Computed values

Pb2HfTiS6 in Pmm2
functional: B3LYP
theoretical band-gap energy: 1.97 eV

ZnTe in P63mc, -2% biaxial strain in the (0001) plane
functional: PET-MAD-S 1.6+D3(BJ) (machine-learned potential)
volume per atom: 27.2 Å^3/atom
measured: unstrained ZnTe (F-43m): volume 28.22 Å³/atom (diffraction)

Ge2ZrHfO6 in P4/mmm
functional: PBEsol
theoretical E<sub>g</sub> (direct): 1.486 eV

Mg2 O3 Zn1 in #164, +1% uniaxial deformation along [0001]
functional: PET-OMAD-S (machine-learned potential)
lowest Γ-point phonon frequency excluding acoustic modes (imaginary reported as negative): 142.0 1/cm

Co1 Ge4 Ni1 Pd2 in #6, -0.5% (001) biaxial strain
functional: PBE
volume per atom: 14.9 Å^3/atom

Ta<sub>3</sub>AlC<sub>2</sub> MAX phase, -0.75% (10-10) biaxial strain
functional: PBEsol
near-Fermi-level density of states (DOS, window half-width ≈ 0.4 eV): 0.195 states/eV per atom
elastic strain energy: 2.390 meV atom⁻¹
average of the two in-plane principal stresses (tension taken as positive): -3.825 GPa

Gd1 Y1 in #166
functional: WC
remark: not the ground state
near-Fermi-level density of states (DOS, window half-width ≈ 0.2 eV): 1.833 states/eV per atom
mean carrier speed at the Fermi energy: 2.502 10⁵ m/s
spin polarization around the Fermi energy: -20.62 %
largest local magnetic moment (spin contribution): 7.092 μ_B

rutile GeO2 in P42/mnm, +1% uniaxial strain along [001]
functional: PBEsol
directional harmonic mean hole mass ⟨1/m<sub>h</sub>*⟩⁻¹: 1.271 m_0
elastic strain energy: 1.195 meV atom⁻¹
stress along the uniaxial loading direction (positive for tension): 3.997 GPa

C5 Pb3 in #156
functional: PBE
near-Fermi-level density of states (DOS, window half-width ≈ 0.2 eV): 0.298 states/eV per atom

As1 Ca1 I1 Zn1 in #25
functional: WC
volume per atom: 33.0 Å^3/atom

Mg2CdZn2O5 in R3m, +3% uniaxial strain along [0001]
functional: PBEsol
directional harmonic mean hole mass ⟨1/m<sub>h</sub>*⟩⁻¹: 0.660 m_0
elastic strain energy: 6.129 meV atom⁻¹
stress along the uniaxial loading direction (positive for tension): 5.419 GPa

As1 Ge2 N4 Tl1 in #82
functional: revTPSS
theoretical band-gap energy: 0.00 eV

Al1 As2 In2 Sb1 in #156, -2.4% (0001) biaxial strain
functional: PBEsol
theoretical band-gap energy: 0.00 eV

O6 Ru1 Sr2 Zr1 in #123
functional: SevenNet-0 (machine-learned potential)
c<sub>44</sub>: 53.99 GPa
Poisson's ratio (Voigt–Reuss–Hill average): 0.310
longitudinal wave velocity of the polycrystalline aggregate: 6.588 km/s
transverse acoustic velocity v<sub>T</sub> in polycrystalline form: 3.458 km/s
Debye characteristic temperature from elastic data: 480.8 K

N2 Ta1 V1 in #44
functional: MACE-MPA-0 (machine-learned potential)
volume per atom: 10.0 Å^3/atom

TiHfCN in I-4m2
functional: PBEsol
volume per atom: 10.8 Å^3/atom

Ge3 Pt4 Si1 in #6
functional: MS2
remark: doubtful: it includes the strain energy of another functional's geometry
E<sub>f</sub>: -0.52 eV/atom

La6ZnInC2 in P4/mmm
functional: PBEsol
near-Fermi-level density of states (DOS, window half-width ≈ 0.2 eV): 1.008 states/eV per atom

orthorhombic tridymite (silicon(IV) oxide) in #20
functional: PBEsol
unit cell dimension a: 5.001 Å
b lattice parameter: 8.876 Å
unit cell dimension c: 8.317 Å
volumetric mass density: 2.162 g cm⁻³
nearest-neighbor distance averaged over all atoms: 1.615 Å
smallest first-neighbour distance of oxygen: 1.610 Å
measured: a = 5.034, b = 8.755, c = 8.212 Å (diffraction, on the paper's own axes), density 2.26 g/cm³ (α-tridymite)

BiVTe4 in P2/m, -2.4% biaxial strain in the (001) plane
functional: PBEsol
unit cell dimension a: 5.839 Å
b lattice parameter: 3.694 Å
unit cell dimension c: 7.737 Å
volumetric mass density: 7.701 g cm⁻³
nearest-neighbor distance averaged over all atoms: 2.733 Å
smallest first-neighbour distance of tellurium: 2.653 Å

Fe1 Mo4 S8 in #216
functional: r2SCAN
near-Fermi-level density of states (DOS, window half-width ≈ 0.4 eV): 0.481 states/eV per atom
spin polarization around the Fermi energy: 10.49 %
largest local magnetic moment (spin contribution): 3.547 μ_B

Hg1 Te5 Zn4 in #82
functional: PBE
electron effective mass: 0.06 m_0

Cu3 O4 Pb1 in #8
functional: rev-vdW-DF2
volume per atom: 12.8 Å^3/atom

O6 Si2 Ti1 in #5, +0.75% (001) biaxial strain
functional: rigid-ion Morse (force field)
lowest Γ-point phonon frequency excluding acoustic modes (imaginary reported as negative): 112.8 1/cm

NbTa2ReS8 in P3m1
functional: optB88-vdW
volume per atom: 19.5 Å^3/atom

Fe1 Ni2 in #139
functional: LDA
near-Fermi-level density of states (DOS, window half-width ≈ 0.2 eV): 1.002 states/eV per atom
mean carrier speed at the Fermi energy: 3.100 10⁵ m/s
spin polarization around the Fermi energy: -30.78 %
largest local magnetic moment (spin contribution): 2.286 μ_B
total-energy difference E − E_Cmmm: 6.58 meV atom⁻¹

Mg1 Se2 Zn1 in #160
functional: PBEsol
remark: without LO-TO splitting
highest-frequency Γ mode without LO–TO splitting: 293 1/cm

Al1 Cu1 in #187, -1% uniaxial deformation along [1-100]
functional: PBEsol
near-Fermi-level density of states (DOS, window half-width ≈ 0.2 eV): 0.245 states/eV per atom
mean carrier speed at the Fermi energy: 8.145 10⁵ m/s
elastic strain energy: 0.968 meV atom⁻¹
stress along the uniaxial loading direction (positive for tension): -1.281 GPa

Ag4 Li2 Pb1 Zn1 in #166, -1.2% (0001) biaxial strain
functional: PBE
unit cell dimension a: 4.569 Å
unit cell dimension c: 23.50 Å
volumetric mass density: 8.419 g cm⁻³
nearest-neighbor distance averaged over all atoms: 2.728 Å
smallest first-neighbour distance of zinc: 2.641 Å
distance from Zn to its farthest first-shell neighbor: 2.760 Å

C2 Cr1 Ti1 in #166, -1.5% (11-20) biaxial strain
functional: PET-OMAD-S (machine-learned potential)
volume per atom: 8.8 Å^3/atom

Mo1 Re1 S2 Te2 in #156
functional: optB88-vdW
near-Fermi-level density of states (DOS, window half-width ≈ 0.2 eV): 0.525 states/eV per atom

B20 osmium monosilicide
functional: HSE06
theoretical band-gap energy: 1.14 eV
measured: band gap 0.34 eV (direct)